DFT results

Q: What does r²SCAN+rVV10 give for C₃Cr₂N₆ (C2/m)?
A: The density is 3.11 g/cm³, the E_compound − E_competing phases is 79 meV/atom and the atomization energy per atom is 5.68 eV/atom.

Q: What does r2SCAN give for arsenopyrite-type RuSbTe (P2₁/c)?
A: The heat of formation is -0.36 eV/atom.

Q: What does HSE06 give for lutetium iridium telluride (LuIr₃Te₆) (R3̄)?
A: The theoretical E_gap is 0.33 eV.

Task: estimate the PBE result for calcium gallium nitride (Ca₃Ga₂N₄) (C2/c).
Answer: density 4.16 g/cm³, E_compound − E_competing phases -18 meV/atom and atomization energy per atom 4.28 eV/atom
Experiment gives it a density of 4.211 g/cm³ (α, monoclinic, X-ray density).

Task: estimate the PBE result for cesium gold telluride (CsAuTe) (Cmcm).
Answer: heat of formation -0.71 eV/atom

Q: What does r2SCAN give for chromium cobalt boride (CrCoB₈) (P2/m)?
A: The density is 4.51 g/cm³, the E_compound − E_competing phases is 33 meV/atom, the atomization energy per atom is 5.93 eV/atom and the density of states at the Fermi energy is 0.14 per eV per atom.

Q: What does r2SCAN give for double perovskite Ba₂O₆ReY?
A: The atomic volume is 14.7 Å3/atom.
Measurements on Ba2O6ReY (P21/c) find a volume of 14.68 Å³/atom (diffraction).

Q: What does r2SCAN give for BCoHO₃ (Cc)?
A: The site magnetic moment (max.) is 2.43 μB, the saturation magnetization is 0.00 T and the ferromagnetic stabilization energy relative to the lowest competing magnetic order is -23.7 meV per magnetic atom.

Task: estimate the PBE result for U2CoNiSn2 (P-4m2).
Answer: net magnetic moment μ 0.00 Bohr magnetons per atom

Q: What does r2SCAN give for Fe3PtH (Pm-3m)?
A: The atomic volume is 10.7 Å3/atom.

Q: What does r2SCAN give for Y3RuAl5 (P-62m)?
A: The net magnetic moment μ is 0.00 Bohr magnetons per atom.

Task: estimate the r²SCAN+U result for CsTiI3 (C2/m).
Answer: heat of formation -1.35 eV/atom

Task: estimate the r²SCAN+U result for calcium vanadium oxide (Ca₂VO₄) (P2₁/c).
Answer: density 3.50 g/cm³ and E_compound − E_competing phases 46 meV/atom

Task: estimate the HSE06+D3 result for O₈P₄ (C2/c).
Answer: theoretical E_gap 5.71 eV

Task: estimate the r2SCAN result for strontium magnesium manganese telluride (SrMgMn₃Te₅) (C222₁).
Answer: net magnetic moment μ 0.00 Bohr magnetons per atom

Task: estimate the r2SCAN result for ordered RuGa₀.₅Al₁.₅ (C2).
Answer: bulk elastic modulus 184 GPa

Q: What does r2SCAN give for scandium fluoride (ScF₃) (I4̄)?
A: The density is 4.16 g/cm³ and the atomization energy per atom is 5.77 eV/atom.
In experiments on ScF3 (Pm-3m), the cohesive energy is 5.86 eV per atom (heats of formation). In experiments on ScF3 (rhombohedral), the density is 2.5 g/cm³.

Task: estimate the PBE result for intermetallic HfAuIn (F4̄3m).
Answer: heat of formation -0.40 eV/atom

Q: What does r²SCAN+U give for Fe2Cr3O12 (R32)?
A: The site magnetic moment (max.) is 3.98 μB, the saturation magnetization is 0.00 T and the ferromagnetic stabilization energy relative to the lowest competing magnetic order is -4 meV per magnetic atom.

Q: What does HSE06 give for cesium niobium bromide (CsNbBr₃) (P6₃/mmc)?
A: The heat of formation is -1.37 eV/atom.

Task: estimate the r2SCAN result for potassium zinc phosphide (KZn₄P₃) (R3̄m).
Answer: density 4.10 g/cm³, E_compound − E_competing phases -8 meV/atom and atomization energy per atom 2.52 eV/atom

Task: estimate the r2SCAN result for CuReO4 (R3).
Answer: theoretical E_gap 1.87 eV

Q: What does r²SCAN+U give for potassium iron chloride (K₃Fe₂Cl₉) (C2)?
A: The site magnetic moment (max.) is 3.97 μB, the saturation magnetization is 0.00 T and the ferromagnetic stabilization energy relative to the lowest competing magnetic order is -40 meV per magnetic atom.

Task: estimate the r²SCAN+U result for cesium cobalt oxide (Cs₂CoO₃) (C2/m).
Answer: density 4.70 g/cm³ and E_compound − E_competing phases 33 meV/atom

Task: estimate the r²SCAN+rVV10 result for Hf2ZrTe2S4 (P-3m1).
Answer: heat of formation -1.52 eV/atom

Q: What does r2SCAN give for BiClS₂Zn (Pnma)?
A: The density is 5.72 g/cm³, the E_compound − E_competing phases is 80 meV/atom and the atomization energy per atom is 2.97 eV/atom.

Task: estimate the r2SCAN result for Bi2ZnO6 (P42/mnm).
Answer: G 60 GPa and elastic modulus 159 GPa

Q: What does r²SCAN+rVV10 give for NbIBr3 (C2/m)?
A: The heat of formation is -0.91 eV/atom.

Task: estimate the PBE result for iron fluoride (FeF₄) (R3̄).
Answer: atomic volume 14.5 Å3/atom

Task: estimate the optB86b-vdW result for SbCl₅·H₂O (P1).
Answer: density 2.63 g/cm³

Q: What does r2SCAN give for ScCo4Pd (F-43m)?
A: The heat of formation is -0.21 eV/atom.

Q: What does r2SCAN give for sodium silver palladium fluoride (Na₅AgPdF₈) (Immm)?
A: The density is 4.02 g/cm³, the E_compound − E_competing phases is 51 meV/atom and the atomization energy per atom is 3.67 eV/atom.